monoclinic ordered Sn0.25Ge0.25Si0.5O2 (C2, No. 5), (001)-plane biaxial strain: +1.5% by PBE → average volume per atom 16.7 Å³/atom
monoclinic ZrGeSiO6 (P2, No. 3) by SevenNet-l3i5 (machine-learned potential) → average volume per atom 18.7 Å³/atom
NiO (R-3m) by PET-OMat-S (machine-learned potential) → average volume per atom 9.4 Å³/atom; vs lab value: NiO (Fm-3m): volume 9.08 Å³/atom (diffraction)
trigonal ordered In0.5Ga0.5P0.5As0.5 (P3m1, No. 156), at 4 gigapascals by PW91 → average volume per atom 23.7 Å³/atom
monoclinic Li2TaSbN4 (C2/m, No. 12) by MACE-MPA-0 (machine-learned potential) → average volume per atom 11.3 Å³/atom
Ti2RuAlO6 (C2/m), at 12 GPa by PBEsol → average volume per atom 10.2 Å³/atom
trigonal GeSe2 (P-3m1, No. 164) by rev-vdW-DF2 → average volume per atom 22.9 Å³/atom
monoclinic Pb6S5Se (C2/m, No. 12), at 2 gigapascals by r²SCAN → average volume per atom 26.3 Å³/atom
trigonal AgCuCo (P3m1, No. 156) by PET-OMat-S (machine-learned potential) (remark: not the ground state) → average volume per atom 13.6 Å³/atom
orthorhombic MnFeNi2 (Pmmm, No. 47), (001)-plane biaxial strain: -2.4% by PBEsol → average volume per atom 10.5 Å³/atom
TaW2N3 (R32) by r²SCAN → average volume per atom 10.4 Å³/atom
monoclinic ordered Hf0.6Zr0.4N (C2/m, No. 12), -3% uniaxial strain parallel to [100] by PBE → average volume per atom 11.7 Å³/atom
tetragonal ordered Hf0.5Ti0.5O2 (I-4m2, No. 119), +1% uniaxial strain parallel to [001] by PBEsol → average volume per atom 12.6 Å³/atom
monoclinic In2GeSiO7 (C2/m, No. 12), ordered C2/m structure with 0% unlike-atom pairs by MACE-MPA-0 (machine-learned potential) → average volume per atom 13.0 Å³/atom
trigonal WNbS2Se2 (P3m1, No. 156) by GFN1-xTB (tight binding) (remark: doubtful: it relaxed to a cell whose proportions differ from the given one's by over 8%) → average volume per atom 17.3 Å³/atom
VPtSi (F-43m) by SevenNet-l3i5 (machine-learned potential) → average volume per atom 16.4 Å³/atom
trigonal AlScO3 (P3m1, No. 156), at 4.5 gigapascals by PBEsol → average volume per atom 10.5 Å³/atom; vs lab value: AlScO3 (Pnma) at ambient pressure: volume 9.30 Å³/atom (283 K, diffraction)
2H-ZnS by PET-MAD-S 1.6 (machine-learned potential) → average volume per atom 19.6 Å³/atom; vs lab value: volume 19.81 Å³/atom (diffraction)
half-Heusler HfNiSi by PBE → average volume per atom 16.2 Å³/atom
PbHgSe2 (P3m1) by r2SCAN+D3(BJ) → average volume per atom 32.3 Å³/atom
monoclinic TiV3O8 (P2/m, No. 10), (001)-plane biaxial strain: -0.5% by PBEsol → average volume per atom 9.8 Å³/atom
GaAlSb2 (P-4m2), at 4 GPa by PET-OMAD-S (machine-learned potential) → average volume per atom 26.9 Å³/atom
monoclinic K2PNO6 (Pm, No. 6) by AM05 → average volume per atom 17.7 Å³/atom
rhombohedral MgSiO3 (R3c, No. 161) by revPBE → average volume per atom 8.8 Å³/atom; vs lab value: MgSiO3 (Pbca): volume 10.39 Å³/atom (diffraction)
orthorhombic LiMgN by PET-MAD-S 1.6 (machine-learned potential) → average volume per atom 10.2 Å³/atom
orthorhombic Nb2Ru4CuAl3 (Amm2, No. 38), (010)-plane biaxial strain: -1.6% by PET-MAD-S 1.6 (machine-learned potential) → average volume per atom 14.1 Å³/atom
rock-salt SnSb (Fm-3m) by WC → average volume per atom 28.3 Å³/atom; vs lab value: volume 28.79 Å³/atom (diffraction)
tetragonal ordered PbZr0.5Ti0.5O3 (P4mm, No. 99), (001)-plane biaxial strain: +2.4% by CHGNet 0.3.0 (machine-learned potential) → average volume per atom 14.4 Å³/atom
Cd4SeTe3 (P-4m2) by PBE → average volume per atom 34.8 Å³/atom
rhombohedral LaAlO3 (R-3, No. 148) by LDA → average volume per atom 12.0 Å³/atom; vs lab value: LaAlO3 (Pm-3m): volume 11.11 Å³/atom (diffraction)
rhombohedral InGaScAlO6 (R3, No. 146) by SevenNet-l3i5 (machine-learned potential) → average volume per atom 10.9 Å³/atom
trigonal CSi5 (P3m1, No. 156) by LDA → average volume per atom 16.3 Å³/atom